According to DFT (LDA), Mg2SSe (P4/mmm) (+1.5% uniaxial strain along [110]) has a hole mass (harmonic mean over directions) of 0.389 m_e. In experiments on RuAl2 (Fddd), the band gap is 0.3 eV (polycrystal, 95% dense, Arrhenius fit of resistivity above 500 K). At the revPBE level, RuAl2 (P4/mmm) shows a computed band gap of 0.00 eV. At the DFT-PBE level, AlTaO4 (Cmmm) shows a computed band gap of 1.96 eV. At the DFT-PBE level, ordered Hf0.25Ti0.75Si0.75Ge0.25 (Pm) (biaxial ε∥ = +1.2%, (010) plane) shows a lattice constant a of 5.171 Å, a lattice constant b of 3.675 Å, a lattice constant c of 6.768 Å, a density of 6.184 g/cm³, a mean distance to the nearest neighbour of 2.543 Å and a shortest distance from Ti to its first shell of neighbours of 2.565 Å. According to DFT (LDA), AlP (P63mc) (in the AlAs lattice) (remark: without LO-TO splitting) has a highest zone-center phonon of 384 cm⁻¹. Experimentally, Pd3Fe (Pm-3m) has an ordered moment of 3 μB (for Fe, atomically ordered, neutron diffraction). At the DFT (LDA) level, L12 Pd3Fe shows a density of states within about 0.2 eV of the Fermi level of 1.003 states/eV per atom, a mean Fermi velocity of 2.740 10⁵ m/s, a spin polarisation near the Fermi level of -46.87 % and a largest spin moment on one atom of 3.210 μB. At the PBE+D3(BJ) level, ordered MoS0.25Se1.75 (Cm) (at 3 GPa) shows a volume of 18.5 Å³ per atom. At the DFT-r2SCAN level, GaAl5P3As3 (P3m1) (at 2 GPa) shows a change in volume of -2.308 %. According to PBEsol+D3(BJ), defect chalcopyrite CdAl2Te4 (uniaxial strain ε = +2% along [100]) has an energy relative to the unstrained cell of 1.245 meV/atom and a uniaxial stress, positive in tension of 0.686 GPa. At the DFT-PBE level, Mg3CdZn2O6 (Cm) (biaxial ε∥ = +1%, (001) plane) (remark: doubtful) shows a hole mass (harmonic mean over directions) of 0.978 m_e. At the DFT-PBE level, HfNbC2 (P-6m2) shows a density of 9.913 g/cm³, a mean distance to the nearest neighbour of 2.304 Å, a lattice constant a of 3.144 Å, a lattice constant c of 5.780 Å and a mean distance from the Hf site to its 6 nearest neighbours of 2.353 Å. At the DFT-PBEsol level, SrGe2O5 (P-1) shows a formation energy of -2.18 eV per atom.